When MnK2H6 (Fm-3m) is calculated with HSE06, the average volume per atom is 15.3 Å³ per atom.
When Ta3Si(110) (I-4) (14.4 Å thick film) is calculated with r2SCAN, the workfunction is 3.84 eV.
When Ru2YbSi2(100) (I4/mmm) (4.1 Å thick film) is calculated with r2SCAN+rVV10 (remark: doubtful: it includes the strain energy of another functional's geometry), the surface energy σ is 2.38 J/m2.
We ran HSE12s on cubic BiAuCa(110) (4.8 Å thick film) and found that its ionization energy is 3.27 eV.
When a neutral vacant Si site (site 2 of 3) in CoSi4 (P3121) (30-atom supercell, Si-rich conditions) is calculated with r2SCAN, the formation energy E_f is 1.71 eV.
We ran M08-SO on As replacing N (site 4 of 4) in Al3GaN4 (Cc) (sublattice concentration 1/16) and found that its calculated largest spacing between adjacent energy levels near the Fermi level is 4.486 eV and its calculated E_gap (HOMO-LUMO) is 4.486 eV. Measurements on Al0.75Ga0.25N (alloy, wurtzite, P63mc) find a band gap of 5.25 eV (film, 300 K, deep-UV photoluminescence).
When Hf4ZnInC2 (P-6m2) is calculated with r2SCAN, the N(E) within ~0.2 eV of EF is 0.453 states/eV per atom.
When a neutral vacant Pd site (site 4 of 4) in In2Pd9Sb (P4/mmm) (24-atom supercell) is calculated with HSE06, the N(E) within ~0.4 eV of EF is 0.339 states/eV per atom.
We ran HSE03 on Ni5Si2 (Cccm) and found that its calculated energy gap is 0.00 eV.
When Si replacing Ga in Ga2Pt9Ta (P4/mmm) (sublattice concentration 1/8) is calculated with HSE06 (remark: doubtful: it includes the strain energy of another functional's geometry), the substitution energy is 0.49 eV.
When a neutral vacant Si site in Co2CaSiP (I4mm) (25-atom supercell, elemental reference states) is calculated with HSE06 (remark: doubtful: it includes the strain energy of another functional's geometry), the formation energy E_f is 2.98 eV.
We ran HSE06 on Mg2HgS3 (Fdd2) and found that its E_form is -1.13 eV atom⁻¹.
When an ultrathin sheet of PbO (Pnma) (4 ML) is calculated with LAK, the electron affinity χ is 2.31 eV.
We ran r2SCAN+D3(BJ) on ThK4O4(010) (C2/m) (3.7 Å thick film) and found that its electron affinity χ is 1.03 eV.
When Au4Cs4I7Br5 (Cmm2) is calculated with PBEsol, the average volume per atom is 37.1 Å³ per atom.
We ran PBEsol on In4PAs3 (Cm) and found that its E_form is -0.19 eV atom⁻¹.
We ran PBEsol on H replacing O (site 1 of 3) in K2S2O5 (P21/m) (sublattice concentration 1/20) and found that its total magnetization of the cell is 1 μ_B and its maximum local spin moment is 0.158 μ_B.
We ran r2SCAN on the (10-10) surface of Mo3Co3Al2 (R32) (8.0 Å film) and found that its N(E) within ~0.2 eV of EF is 1.007 states/eV per atom.
We ran HSE06 on P replacing Se (site 2 of 4) in Hg3Cd5S4Se4 (R3m) (sublattice concentration 1/12) and found that its calculated largest spacing between adjacent energy levels near the Fermi level is 0.492 eV and its calculated E_gap (HOMO-LUMO) is 0.000 eV.
When LiNaPo2Se2S2 (F222) is calculated with HSE06 (remark: doubtful: it includes the strain energy of another functional's geometry), the ΔH_mix relative to NaPoSeS (I-4m2) and LiPoSeS (I-4m2) is 1.983 meV/atom.
We ran PBEsol on Ba6NO3F2(010) (C2/m) (11.7 Å thick film) and found that its N(E) within ~0.2 eV of EF is 0.301 states/eV per atom.
When the (11-20) surface of InAlSbAs (P3m1) (17.3 Å film) is calculated with LDA, the electron affinity χ is 4.56 eV.
When Zn2Co6C (P4/mmm) is calculated with r2SCAN, the N(E) within ~0.4 eV of EF is 0.835 states/eV per atom, the spin polarization around the Fermi energy is -51.77 % and the maximum local spin moment is 1.881 μ_B.
When a neutral In antisite on the Sc site (site 3 of 3) in Al4InSc3N8 (Cm) (32-atom supercell) is calculated with r2SCAN+rVV10, the calculated largest spacing between adjacent energy levels near the Fermi level is 2.030 eV and the calculated E_gap (HOMO-LUMO) is 2.030 eV.
When Bi2KRbO4(100) (C2) (9.8 Å thick film) is calculated with PBEsol, the surface energy σ is 0.43 J/m2.
We ran PBEsol on I replacing Br in TiTlCs2Br6 (I4/mmm) (sublattice concentration 1/18) and found that its substitution energy is 0.51 eV.
When Ru2Mo4NbTi(11-20) (R-3m) (11.0 Å thick film) is calculated with r2SCAN, the calculated energy gap is 0.00 eV.
We ran optB86b-vdW on the (010) surface of lithium azide (LiN3) (C2/m) (9.9 Å film) and found that its ionization energy is 6.06 eV.
When ZrMgN2(101) (I41/amd) (8.0 Å thick film) is calculated with HISS, the ionization energy is 5.31 eV.
We ran r2SCAN on Y8ON5 (Cmmm) and found that its density is 5.618 g/cm³, its ⟨dNN⟩ is 2.401 Å, its a-axis length is 6.939 Å, its b-axis length is 9.786 Å, its lattice parameter c is 6.941 Å and its mean interatomic distance between nitrogen and its 6 nearest neighbouring atoms is 2.442 Å.
We ran vdW-DF3-opt2 on Sb replacing Te in TaHfSe3Te (P3m1) (sublattice concentration 1/4) and found that its N(E) within ~0.4 eV of EF is 0.375 states/eV per atom.
We ran r2SCAN on Zr replacing Ca in CaC6 (P63/mmc) (sublattice concentration 1/8) and found that its N(E) within ~0.4 eV of EF is 0.176 states/eV per atom.